First-principles data

Measurements on BaZrO3 (Pm-3m) find a volume of 14.73 Å³/atom (diffraction).
Q: What does r2SCAN+D3(BJ)-ATM give for cubic BaZrO₃ [Pm3̄m, cubic]?
A: The cell volume per atom is 14.8 Å3/atom.

Q: What does DFT (PBEsol) give for Rb2InBi [Cmcm]?
A: The cell volume per atom is 40.3 Å3/atom.

Q: What does DFT (PBEsol) give for cubic MgLaAg₂ [Fm3̄m, cubic]?
A: The cell volume per atom is 22.7 Å3/atom.

Q: What does DFT (PBEsol) give for Ta2WMoC4 [Pmm2]?
A: The cell volume per atom is 10.8 Å3/atom.

Q: What does r2SCAN meta-GGA give for monoclinic Ga₂AlB₃N₂Sb₄ [Cm, monoclinic]?
A: The cell volume per atom is 17.8 Å3/atom.

Task: estimate the DFT (PBEsol) result for orthorhombic Cu₂ZnSiS₂Se₂ [Fmm2, orthorhombic] (at 6 GPa).
Answer: cell volume per atom 17.9 Å3/atom

Q: What does WC give for tetragonal RbNaOsO₄ [I4̄, tetragonal]?
A: The cell volume per atom is 20.9 Å3/atom.

Q: What does r2SCAN+D4 give for tetragonal CsKRb₂Na₄Te₄ [I4mm, tetragonal]?
A: The cell volume per atom is 37.4 Å3/atom.

Q: What does PET-OMat-S (machine-learned potential) give for orthorhombic Ba₂Rh₂Zn [Immm, orthorhombic]?
A: The cell volume per atom is 25.8 Å3/atom.

Q: What does DFT (PBEsol) give for monoclinic W₂TaVC₂ [Cm, monoclinic]?
A: The cell volume per atom is 12.3 Å3/atom.

As measured, BaTiO3 (R3m) at ambient pressure has a volume of 12.84 Å³/atom (diffraction).
Task: estimate the vdW-DF2 result for rhombohedral BaTiO₃ (at 10 GPa) (remark: doubtful: the cell's symmetry or starting geometry may have kept it from a lower structure).
Answer: cell volume per atom 12.9 Å3/atom

Task: estimate the r2SCAN meta-GGA result for Mg3NSb [Pm-3m] (at 2 GPa).
Answer: cell volume per atom 16.0 Å3/atom

Q: What does r2SCAN-L give for HfIr [P4/mmm]?
A: The cell volume per atom is 17.4 Å3/atom.

Q: What does rVV10 give for CoPb2I6 [C2/m]?
A: The cell volume per atom is 39.4 Å3/atom.

Task: estimate the r2SCAN meta-GGA result for rhombohedral FrPtCl₆ [R3̄m, rhombohedral].
Answer: cell volume per atom 30.7 Å3/atom

Experimentally, SiO2 (P3221) has a volume of 12.55 Å³/atom (diffraction).
Q: What does DFT (PBEsol) give for monoclinic SiO₂ [C2, monoclinic]?
A: The cell volume per atom is 15.4 Å3/atom.

Measurements on Ag3In (Pm-3m) find a volume of 17.79 Å³/atom (diffraction).
Task: estimate the PET-MAD-S 1.6 (machine-learned potential) result for orthorhombic Ag₃In [Pmm2, orthorhombic].
Answer: cell volume per atom 18.5 Å3/atom

Task: estimate the r2SCAN+D3(BJ) result for tetragonal Mg₂AuGaSe₄ [I4̄2m, tetragonal] (at 4 GPa).
Answer: cell volume per atom 23.5 Å3/atom

Q: What does r2SCAN meta-GGA give for orthorhombic Sr₂Mg₂HfScPd₄ [C222, orthorhombic]?
A: The cell volume per atom is 22.9 Å3/atom.

Q: What does HISS give for trigonal Al₂Tl₂SSe₃ [P3m1, trigonal] (-3% biaxial strain in the (0001) plane)?
A: The cell volume per atom is 21.8 Å3/atom.

Q: What does r2SCAN meta-GGA give for Ti4Ru3Al [Pmmm]?
A: The cell volume per atom is 14.7 Å3/atom.

Q: What does r2SCAN meta-GGA give for orthorhombic Ga₂SSe₂ [Imm2, orthorhombic]?
A: The cell volume per atom is 24.3 Å3/atom.

Task: estimate the HSE06 hybrid DFT result for FeCo3Al2 [P4/mmm].
Answer: cell volume per atom 11.6 Å3/atom

Task: estimate the DFT (PBEsol) result for shandite-type Ni₃In₂Se₂ (-1.5% biaxial strain in the (11-20) plane).
Answer: cell volume per atom 16.3 Å3/atom

Task: estimate the Stillinger-Weber (force field) result for orthorhombic CdHgTe₂ [Pmn2₁, orthorhombic].
Answer: cell volume per atom 36.6 Å3/atom

Task: estimate the DFT-LDA result for rhombohedral Cd₂Ni₃Si [R3̄m, rhombohedral].
Answer: cell volume per atom 13.0 Å3/atom

Q: What does LDA+U give for rhombohedral ZnHfO₃ [R3̄, rhombohedral]?
A: The cell volume per atom is 10.6 Å3/atom.

Task: estimate the r2SCAN meta-GGA result for orthorhombic Cd₂ZnSe₃ [Imm2, orthorhombic].
Answer: cell volume per atom 26.6 Å3/atom

Task: estimate the PET-OMat-S (machine-learned potential) result for ZrTiNi [P4/nmm].
Answer: cell volume per atom 16.6 Å3/atom

Q: What does HSE06 hybrid DFT give for CdSnSb2 [I-42d]?
A: The cell volume per atom is 34.7 Å3/atom.

Q: What does HSE06 hybrid DFT give for CuInSi2O6 [R32]?
A: The cell volume per atom is 8.7 Å3/atom.

Q: What does PET-OMAD-S (machine-learned potential) give for cubic CsVAs₂ [Fd3̄m, cubic]?
A: The cell volume per atom is 35.6 Å3/atom.